Calculated properties

Measurements on Bi2GeO5 (orthorhombic, Cmc21) find an optical gap of 3.35 eV (powder, nanostructure, from absorption edge near 370 nm, nanosheet microflowers, UV-vis diffuse reflectance). At the HSE level, Bi2GeO5 (Cmc21) shows a theoretical least direct gap of 3.86 eV and a theoretical band gap with spin-orbit coupling of 3.48 eV.
As measured, KCuHfS3 (Cmcm) has a band gap of 1.7 eV (powder, diffuse reflectance). According to HSE, KCuHfS3 (Cmcm) has a theoretical least direct gap of 1.68 eV.
According to HSE, Cs2HgTe (Fm-3m) has a theoretical least direct gap of 2.69 eV.
According to r2SCAN+U, CrTa2O6 (P21/c) has a theoretical least direct gap of 0.65 eV.
At the HSE level, Bi2Al4O9 (Pbam) shows a theoretical least direct gap of 4.04 eV.
At the HSE level, Y3AlSe6 (Cmc21) shows a theoretical least direct gap of 2.62 eV.
According to HSE, PrBi3Se6 (P21/m) (remark: 4f levels left out) has a theoretical least direct gap of 1.57 eV.
In the lab, ZnSnAs2 (I-42d) shows a band gap of 0.73 eV (chalcopyrite, 300 K). At the HSE level, chalcopyrite ZnSnAs2 shows a theoretical least direct gap of 0.70 eV.
According to r2SCAN+rVV10, Cd4Te3S (P-4m2) has a theoretical least direct gap of 1.04 eV.
Measurements on In0.5Ga1.5O3 (alloy, monoclinic beta-Ga2O3 type (dominant), C2/m) find a band gap of 4.55 eV (film). According to HSE, InGa3O6 (Cm) has a theoretical least direct gap of 3.62 eV, a density of 5.93 g/cm³ and an energy above competing phases of 94 meV/atom.
When BiZn2VO6 (P-1) is measured, the band gap is 2.4 eV (powder, diffuse reflectance). According to r2SCAN+rVV10, BiZn2VO6 (P-1) has a theoretical least direct gap of 2.94 eV.
At the HSE level, AgCuGa2O4 (P-6m2) shows a theoretical least direct gap of 3.01 eV and a theoretical band gap with spin-orbit coupling of 1.63 eV.